DFT results

GGA-PBEsol gives Zr₂HfBa₃O₉ in Cmmm, No. 65 (-1.5% biaxial strain in the (001) plane) a strain energy per atom of 8.358 meV atom⁻¹ and an avg. in-plane stress (+ = tension) of -6.056 GPa.

TPSS predicts that AlSb has a volume of 29.9 Å3/atom. In the lab, AlSb (F-43m) shows a volume of 28.86 Å³/atom (diffraction).

r²SCAN gives AlTaTiC in P3̄m1, No. 164 (P-3m1 order with 0% unlike pairs) an electronic density of states near the Fermi level (within about 0.4 eV) of 0.301 states/eV per atom.

DFT-LDA gives TiTaTe4 in P-3m1 (-3% uniaxial strain along [11-20]) an electronic density of states near the Fermi level (within about 0.2 eV) of 0.600 states/eV per atom, a strain energy per atom of 7.360 meV atom⁻¹ and a uniaxial stress σ (positive in tension) of -3.059 GPa.

PET-MAD-S 1.6 (machine-learned potential) predicts that CoB in Pnma, No. 62 (+0.8% biaxial strain in the (001) plane) has a strain energy per atom of 1.481 meV atom⁻¹ and an avg. in-plane stress (+ = tension) of 3.902 GPa.

DFT-LDA gives Sc₂S₂Se in I4̄m2, No. 119 (at 1.5 GPa) a volume of 22.4 Å3/atom.

HSE06@PBE predicts that ZrHfSr₂O₆ in P4/mmm, No. 123 has a calculated Eg (direct) of 5.689 eV.

GGA-PBEsol predicts that HgSnS₂ in P4/mmm, No. 123 has a density ρ of 7.301 g/cc, a mean nearest-neighbor separation of 2.793 Å, a cell parameter a of 3.951 Å, a c lattice constant of 5.586 Å and a ⟨d⟩ from the Hg site to its 6 NNs of 2.794 Å.

PET-OMat-S (machine-learned potential) predicts that AlInCu₂Co₂ in P6̄m2, No. 187 has a volume of 13.5 Å3/atom.

r²SCAN predicts that AlCo in R3̄m, No. 166 (no spin) has an electronic density of states near the Fermi level (within about 0.4 eV) of 0.950 states/eV per atom and an energy relative to the ferromagnetically initialized state of 136.8 meV per Co atom.

GFN1-xTB (tight binding) predicts that TiS₂ in P3̄m1, No. 164 (remark: doubtful: it relaxed to a cell whose proportions differ from the given one's by over 8%; without LO-TO splitting) has a highest optical phonon frequency at Γ of 312 cm-1.

DFT-LDA predicts that GeSi₅ in C2/m, No. 12 (-1.5% uniaxial strain along [010]) has a strain energy per atom of 2.404 meV atom⁻¹ and a uniaxial stress σ (positive in tension) of -2.563 GPa.